DFT results

## Na2EuO2 (P-3m1)
r2SCAN results
calculated energy gap: 0.00 eV

## ilmenite cadmium metatitanate (R-3)
r2SCAN results
calculated energy gap: 3.51 eV
measured: CdTiO3 (R-3): band gap 4.03 eV (film, 174.85 nm, UV-Vis transmission)

## CsCe2N3(0001) surface (P-3m1), alternate slab termination
r²SCAN+rVV10 results
remark: may be polar
γ_surf: 1.29 J m-2

## Si: the Si(001) surface with 2 P, 1 Si and 1 H added, structure 72fc1e
PBEsol results
energy relative to the initial configuration: -0.30 eV